When hexagonal CuCaP in P$\bar{6}$2m, hexagonal is calculated with PBEsol, the volume is 16.8 Å³ per atom. We ran r2SCAN on rhombohedral LaAgO$_2$ in R$\bar{3}$m, rhombohedral and found that its volume is 19.4 Å³ per atom. When tetragonal LaOBiSe$_2$ in P4/nmm, tetragonal is calculated with PBE+D3(BJ), the volume is 24.7 Å³ per atom. When NbTiC2 in R-3m is calculated with PET-OMat-S (machine-learned potential), the volume is 10.8 Å³ per atom. When tetragonal Sn$_2$GeSiTe$_8$ in P$\bar{4}$2m, tetragonal is calculated with LDA, the volume is 30.7 Å³ per atom. We ran MACE-MPA-0 (machine-learned potential) on VGaP in P-62m and found that its volume is 14.2 Å³ per atom. We ran SevenNet-l3i5+D3(BJ) (machine-learned potential) on trigonal Ga$_4$TeSe$_3$ in P3m1, trigonal (uniaxial [11$\bar{2}$0] strain of +2.4%) and found that its volume is 26.5 Å³ per atom. When rock-salt magnesium selenide is calculated with AM05, the volume is 20.3 Å³ per atom. When cubic Sr$_2$PbZrO$_6$ in Fm$\bar{3}$m, cubic (pressurized to 2.5 GPa) is calculated with r2SCAN, the volume is 14.5 Å³ per atom. In experiments on unstrained AlAs (F-43m), the volume is 22.67 Å³/atom (diffraction). When WZ aluminium arsenide (biaxially strained by -2% in the (10$\bar{1}$0) plane) is calculated with PBE, the volume is 22.9 Å³ per atom. Measurements on In (I4/mmm) find a volume of 26.14 Å³/atom (diffraction). When fcc indium metal is calculated with LDA, the volume is 24.5 Å³ per atom. When monoclinic HfTiS$_4$ in P2/m, monoclinic is calculated with PBE+D3(BJ), the volume is 19.8 Å³ per atom. We ran PBE on monoclinic Ta$_2$As$_3$P in Cm, monoclinic and found that its volume is 17.8 Å³ per atom. When hexagonal CoSb$_6$Te$_2$ in P$\bar{6}$2m, hexagonal is calculated with PET-OMat-S (machine-learned potential), the volume is 27.0 Å³ per atom. We ran PET-OMat-S (machine-learned potential) on orthorhombic Sn$_3$SiO$_8$ in Pmmm, orthorhombic and found that its volume is 11.5 Å³ per atom. When trigonal Al$_5$GaN$_6$ in P31m, trigonal (uniaxial [0001] strain of -1.5%) is calculated with PET-OMat-S (machine-learned potential), the volume is 10.7 Å³ per atom.